Computed values

Hf1 O4 Sn1 (Cmmm), +1.6% equibiaxial strain in (010) by PBEsol -> V/N 12.6 Å3/atom
Ca2 Ge1 (P6₃/mmc), under 4 GPa pressure by PBEsol -> dilatation ΔV/V -8.181 %
Fe3 Sb4 W1 (P2/m) by MACE-MPA-0 (machine-learned potential) -> incompressibility 104 GPa
O6 Pb2 Ti1 Zr1 (P4mm) by PBEsol -> computed bandgap energy 1.71 eV
O6 Pb2 Sn1 Zr1 (P4mm), ordered P4mm structure with 67% unlike-atom pairs by HSE06 (remark: doubtful: it includes the strain energy of another functional's geometry) -> energy difference ΔE with respect to the I4mm ordered configuration 23.20 meV/atom
VMoSe2Te2 (P3m1), on the lattice of WMoSe2Te2 by LDA -> magnetic moment 0.11 μB per atom
Al2 N1 P1 (P3m1), under 5 GPa pressure by LDA -> dilatation ΔV/V -3.721 %
CsLiCuF4 (P4/mmm) by PBE -> V/N 16.7 Å3/atom
cubic CdS (F4̄3m), -1.5% equibiaxial strain in (111) by TPSS -> V/N 25.7 Å3/atom [experimental value: unstrained CdS (F-43m): volume 24.81 Å³/atom (diffraction)]
Ti2PdNiSi2 (P21/m) by WC (remark: doubtful: the average over energy may be far from the value at the Fermi level itself, and can even change the other way) -> density of states within about 0.4 eV of the Fermi energy 0.534 states/eV per atom
F4 Si1 (I4/mmm), under 2 GPa pressure by RPBE+D3 -> computed bandgap energy 6.73 eV
Ga1 In1 P2 (Pmn2₁), -0.75% equibiaxial strain in (001) by HSE06@PBE -> computed minimum vertical band gap 1.573 eV [experimental value: unstrained Ga0.5In0.5P (alloy, F-43m): band gap 1.9 eV (298 K, direct, random alloy (disordered Ga/In))]
Hf3ZrC3N (Pmmm) by MACE-MPA-0 (machine-learned potential) -> incompressibility 290 GPa
Al4 As2 P1 Sb1 (Pm), -2% equibiaxial strain in (001) by PBEsol -> lattice constant a 6.899 Å, b lattice parameter 3.982 Å, lattice constant c 7.104 Å, density 3.692 g/cm3, average distance from each atom to its closest neighbor 2.429 Å, shortest bond length from Sb to its first coordination sphere 2.562 Å
CdHgSTe (P3m1), +1% uniaxial strain along [0001] by PBE+D3(BJ) -> V/N 30.2 Å3/atom
GeSe, sheet by PET-OMat-S (machine-learned potential) (remark: doubtful: it relaxed to a cell whose proportions differ from the given one's by over 8%; without LO-TO splitting) -> highest optical phonon frequency at Γ 244 cm-1